Computed values

## cubic copper (Cu) (Fm-3m, cubic), (132)-oriented surface, unreconstructed, vicinal to (111)
DFT (PBEsol) results
remark: not checked against measurements
E_vac − E_F: 4.52 eV
expt.: Cu (Fm-3m): work function 4.5 eV (approximate value)

## cubic cobalt disilicide (CoSi2) (Fm-3m, cubic), (111)-oriented surface, outer planes as cut: Co/Si/Si/Co at depths of 0.0/0.8/2.3/3.1 Å
rev-vdW-DF2 results
remark: not checked against measurements
E_vac − E_F: 4.48 eV
expt.: CoSi2 (Fm-3m): work function 4.77 eV (photoemission in ultrahigh vacuum)

## orthorhombic dinickel silicide (Ni2Si) (Pnma, orthorhombic), (102)-oriented surface, outer planes as cut: Si/Ni/Ni/Ni2 at depths of 0.0/0.2/0.7/1.1 Å, axes: 5.0 × 3.7 × 7.0 Å
optB88-vdW//rev-vdW-DF2 results
remark: not checked against measurements
E_vac − E_F: 5.08 eV
expt.: Ni2Si (Pnma): work function 4.79 eV (polycrystal)

## hexagonal vanadium disilicide (VSi2) (P6222, hexagonal), (10-10)-oriented surface, outer planes as cut: Si/Si2/V/Si2 at depths of 0.0/0.6/1.3/1.9 Å
optB88-vdW//rev-vdW-DF2 results
remark: not checked against measurements
E_vac − E_F: 4.72 eV
expt.: VSi2 (P6222): work function 3.2 eV (298 K)

## (111)-oriented Ir
DFT (PBEsol) results
E_vac − E_F: 5.57 eV

## hexagonal niobium disilicide (NbSi2) (P6422, hexagonal), (11-20)-oriented surface, outer planes as cut: NbSi2/Nb2Si2/Si2/NbSi2 at depths of 0.0/1.2/1.3/2.4 Å
optB88-vdW//rev-vdW-DF2 results
remark: not checked against measurements
E_vac − E_F: 4.45 eV
expt.: NbSi2 (P6222): work function 4.18 eV (298 K)